| compound | space group | method | cell volume per atom [Å³/atom] | experiment |
|---|---|---|---|---|
| monoclinic In<sub>2</sub>Tl<sub>3</sub>I<sub>5</sub> | C2/m | r2SCAN | 43.3 | - |
| monoclinic Pb<sub>2</sub>Sc | P2<sub>1</sub>/m | r2SCAN | 26.1 | - |
| monoclinic Al<sub>3</sub>Ga<sub>2</sub>O<sub>8</sub> | C2/m | r2SCAN | 9.7 | - |
| orthorhombic AgPdCa | Imma | PBEsol | 19.6 | - |
| Y3Rh2Zn3 | P-62m | r2SCAN | 20.4 | - |
| GaAs | P42/mnm | PBEsol | 24.3 | GaAs (F-43m): volume 22.59 Å³/atom (diffraction) |
| monoclinic TaHf<sub>2</sub>S<sub>4</sub>Se<sub>2</sub> | C2/m | r2SCAN+D3(BJ) | 22.3 | - |
| orthorhombic CuSc<sub>2</sub>Y | Cmcm | r2SCAN | 23.2 | - |